{"compound": "manganese(II) oxide", "space_group": "R-3m, No. 166", "system": "-1% biaxial strain in the (0001) plane", "method": "WC", "highest spin moment of any atom [μ_B]": 4.347, "experiment": "unstrained MnO (NaCl type, rhombohedrally distorted, R-3m): ordered moment = 4.7 μB (for Mn)"}
{"compound": "cadmium mercury telluride CdHgTe2", "space_group": "P3m1, No. 156", "system": "-3% uniaxial strain along [11-20]", "method": "PET-OMAD-S (machine-learned potential)", "minimum optical phonon frequency ω_min at the Γ point (imaginary modes negative) [cm⁻¹]": 20.27}
{"compound": "tin silicide SnSi3", "space_group": "P3m1, No. 156", "system": "+2.4% uniaxial strain along [1-100]", "method": "GFN1-xTB (tight binding)", "atomic volume [Å³/atom]": 24.4}
{"compound": "Ni4TiSiO8", "space_group": "F-43m, No. 216", "system": "+0.8% uniaxial strain along [001]", "method": "DFT (PBEsol)", "highest spin moment of any atom [μ_B]": 1.514, "E_strained − E_unstrained [meV per atom]": 0.373, "uniaxial stress σ (positive in tension) [GPa]": 1.593}
{"compound": "MnFe4 intermetallic", "space_group": "R-3m, No. 166", "method": "DFT-LDA", "remark": "doubtful: it includes the strain energy of another functional's geometry", "formation energy from the elements [eV atom⁻¹]": -0.02}
{"compound": "silicon carbide", "space_group": "P63mc, No. 186", "system": "+0.5% biaxial strain in the (0001) plane", "method": "DFT (PBEsol)", "atomic volume [Å³/atom]": 10.4, "experiment": "unstrained SiC (R3m): volume = 10.33 Å³/atom (diffraction)"}
{"compound": "In3GaPAs3", "space_group": "Pmm2, No. 25", "system": "-3% biaxial strain in the (001) plane", "method": "PBE+D3(BJ)", "atomic volume [Å³/atom]": 25.5}
{"compound": "Cr2FeRuN", "space_group": "P4/mmm", "system": "at 3 GPa", "method": "r2SCAN meta-GGA", "density of states N(E) averaged over approximately E_F ± 0.2 eV [states/eV per atom]": 1.114}
{"compound": "barium titanium zirconium oxide Ba3Ti2ZrO9", "space_group": "Cmmm, No. 65", "system": "-2.4% biaxial strain in the (001) plane, other dimensions held", "method": "r2SCAN meta-GGA", "direction-averaged in-plane stress σ_ip (positive for tension) [GPa]": -11.66}
{"compound": "magnesium zinc oxide MgZn5O6", "space_group": "P3m1, No. 156", "system": "+3% biaxial strain in the (10-10) plane", "method": "rigid-ion Morse (force field)", "E_strained − E_unstrained [meV per atom]": 10.11, "direction-averaged in-plane stress σ_ip (positive for tension) [GPa]": 4.710}
{"compound": "PtCuAl2", "space_group": "P21", "method": "SevenNet-0 (machine-learned potential)", "atomic volume [Å³/atom]": 14.4}
{"compound": "FeB-type TiSi", "space_group": "Pnma", "method": "DFT (PBEsol)", "density of states N(E) averaged over approximately E_F ± 0.2 eV [states/eV per atom]": 0.299}
{"compound": "NiC3P4", "space_group": "I-42m", "system": "at 4 GPa", "method": "DFT (PBE)", "atomic volume [Å³/atom]": 11.2}
{"compound": "GeSnS2Se2", "system": "two-dimensional (2D) nanosheet", "method": "DFT (PBE)", "minimum optical phonon frequency ω_min at the Γ point (imaginary modes negative) [cm⁻¹]": 74.66}
{"compound": "strontium telluride SrTe2", "space_group": "Pa-3, No. 205", "method": "DFT (PBE)", "calculated E_gap [eV]": 1.65}
{"compound": "Sn3SiC4", "space_group": "P-43m, No. 215", "system": "+1.5% biaxial strain in the (001) plane, other dimensions held", "method": "DFT (PBEsol)", "average nearest-neighbor distance [Å]": 2.039, "smallest first-neighbour distance of silicon [Å]": 1.948, "maximum first-shell bond length around silicon [Å]": 1.948}
{"compound": "indium gallium antimonide In3GaSb4", "space_group": "P3m1, No. 156", "system": "+4.5% biaxial strain in the (0001) plane, other dimensions held", "method": "TPSS", "calculated E_gap [eV]": 0.00}
{"compound": "SnGe2SiO8", "space_group": "C2, No. 5", "method": "PET-OMat-S (machine-learned potential)", "Hill-averaged shear modulus G_H [GPa]": 21.42, "isotropic Young's modulus in the Voigt–Reuss–Hill (VRH) scheme [GPa]": 43.89, "VRH Poisson's ratio": 0.024, "polycrystalline longitudinal sound velocity [km s⁻¹]": 3.518, "transverse elastic wave velocity in the polycrystal [km s⁻¹]": 2.457, "Debye temperature (elastic) [K]": 312.9}
{"compound": "iridium", "space_group": "Fd-3m, No. 227", "method": "PET-OMAD-S (machine-learned potential)", "ΔE vs. FCC [meV per atom]": 841.8}
{"compound": "SnHgSeTe", "space_group": "Pmm2, No. 25", "system": "-3% uniaxial strain along [001]", "method": "r2SCAN meta-GGA", "atomic volume [Å³/atom]": 28.7}
{"compound": "barium strontium hafnium oxide BaSrHf2O6", "space_group": "P4/mmm, No. 123", "system": "-1.6% biaxial strain in the (110) plane", "method": "PET-OMat-S+D3(BJ) (machine-learned potential)", "atomic volume [Å³/atom]": 13.9}
{"compound": "lithium zinc carbide LiZnC12", "space_group": "P6/mmm, No. 191", "method": "GFN1-xTB (tight binding)", "density of states N(E) averaged over approximately E_F ± 0.4 eV [states/eV per atom]": 0.105, "Hill-averaged shear modulus G_H [GPa]": 70.63, "isotropic Young's modulus in the Voigt–Reuss–Hill (VRH) scheme [GPa]": 176.5, "C11 [GPa]": 706.3, "C12 [GPa]": 192.9, "C13 [GPa]": 3.72}
{"compound": "V3Al", "space_group": "Pm-3n", "method": "PET-OMAD-S (machine-learned potential)", "formation energy from the elements [eV atom⁻¹]": -0.12}
{"compound": "zirconium molybdenum carbide Zr3MoC4", "space_group": "C2/m, No. 12", "method": "revPBE", "density of states N(E) averaged over approximately E_F ± 0.2 eV [states/eV per atom]": 0.352}
{"compound": "RbVCrO6", "space_group": "Imma", "system": "at 4 GPa", "method": "r2SCAN+rVV10", "directional harmonic mean hole mass ⟨1/m_h*⟩⁻¹ [mₑ]": 0.900}
{"compound": "magnesium scandium gallium oxide MgScGaO4", "space_group": "R3m, No. 160", "method": "DFT (PBE)", "calculated E_gap [eV]": 3.36}
{"compound": "Ge2Ni2O5", "space_group": "P-3m1, No. 164", "method": "vdW-DF", "density of states N(E) averaged over approximately E_F ± 0.2 eV [states/eV per atom]": 0.773, "spin polarisation of the electronic states near the Fermi level [%]": -37.60, "highest spin moment of any atom [μ_B]": 1.075}
{"compound": "TlBGaAl2As5", "space_group": "R3m", "method": "PET-OMat-S (machine-learned potential)", "Hill-averaged shear modulus G_H [GPa]": 31.14, "isotropic Young's modulus in the Voigt–Reuss–Hill (VRH) scheme [GPa]": 80.17, "C11 [GPa]": 101.6, "C12 [GPa]": 38.77, "C13 [GPa]": 38.18, "C33 [GPa]": 136.3}
{"compound": "IGZO", "space_group": "R3m, No. 160", "system": "+0.75% biaxial strain in the (0001) plane", "method": "PET-OMAD-S (machine-learned potential)", "E_strained − E_unstrained [meV per atom]": 1.023, "direction-averaged in-plane stress σ_ip (positive for tension) [GPa]": 1.884}
{"compound": "Al2PSb", "space_group": "P-4m2, No. 115", "system": "+2.4% uniaxial strain along [100]", "method": "PBE+D3", "atomic volume [Å³/atom]": 25.0}
{"compound": "scandium gallium nitride Sc5GaN6", "space_group": "C2/m, No. 12", "method": "DFT (PBEsol)", "formation energy from the elements [eV atom⁻¹]": -1.72}
{"compound": "scandium titanium bismuth oxide Sc2TiBiO6", "space_group": "R3, No. 146", "system": "+0.8% biaxial strain in the (11-20) plane", "method": "DFT (PBEsol)", "c lattice constant [Å]": 14.44, "mass per unit volume [g/cc]": 5.926, "average nearest-neighbor distance [Å]": 2.038, "smallest first-neighbour distance of bismuth [Å]": 2.284, "maximum first-shell bond length around bismuth [Å]": 2.303, "relative change in the (11-20) interplanar spacing [%]": -0.776}